Calculated properties

According to PBE+D3(BJ), HfSSe (P3m1) (+4.5% shear strain between [1-100] and [0001]) has a lowest optical phonon at the zone centre (negative if imaginary) of 109.2 cm⁻¹.
According to HSE06@PBE, Y3LuO6 (R3) (+3.6% biaxial strain in the (0001) plane) has a calculated smallest direct gap of 5.494 eV.
At the MACE-MPA-0+D3(BJ) (machine-learned potential) level, Cd3Br4Cl2 (P-1) (-3.6% biaxial strain in the (100) plane) shows a volume of 26 Å³/atom.
According to vdW-DF-cx, a sheet of WMoS2Te2 (+1% biaxial strain in its plane) (remark: doubtful) has a hole mass (harmonic mean over directions) of 1.392 m_e.
According to DFT (PBEsol), LaTaO4 (P2_1) has an elastic Debye temperature of 391.4 K.
According to rev-vdW-DF2, CdSnSbBi (Pmm2) (-2% biaxial strain in the (100) plane) has a density of states within about 0.2 eV of the Fermi level of 0.461 states/eV per atom, a mean Fermi velocity of 6.928 10⁵ m/s and a mean in-plane stress, positive in tension of -0.883 GPa.
At the DFT (PBEsol) level, PtCdS2 (P4/mmm) shows a formation energy of -0.2 eV/atom.
According to DFT (PBE), SrRuO3 (Pm-3m) (on the lattice of SrHfO3) has a density of states within about 0.2 eV of the Fermi level of 0.364 states/eV per atom and a spin polarisation near the Fermi level of -25.44 %.
According to DFT-LDA, In2Al2PAs3 (R3m) has a formation energy of -0.3 eV/atom.
Experiment gives Rb (Im-3m) a volume of 88.70 Å³/atom (90 K, diffraction). According to DFT (PBEsol), body-centered cubic Rb has a volume of 86 Å³/atom.
According to DFT (PBE), Ca4SbBiO (I4mm) has an elastic constant C13 of 23.57 GPa, an elastic constant C33 of 59.78 GPa and an elastic constant C44 of 25.91 GPa.
Experiment gives NaI (Fm-3m) an optical gap of 5.6 eV (lowest absorption peak). According to GW (G₀W₀@PBE), rock salt NaI has a calculated smallest direct gap of 5.799 eV.
At the r2SCAN meta-GGA level, NbMoCN (P3m1) (+2.4% biaxial strain in the (0001) plane) shows a density of states within about 0.2 eV of the Fermi level of 0.386 states/eV per atom.
At the SevenNet-0 (machine-learned potential) level, In4AlP5 (I-4) shows a formation energy of -0.3 eV/atom.
According to DFT (PBEsol), AuZn3SbO6 (R-3c) has a volume of 13 Å³/atom.
According to rSCAN, GaAlPAs (Pmm2) (-1.6% uniaxial strain along [010]) has an electron effective mass of 0.34 m_e.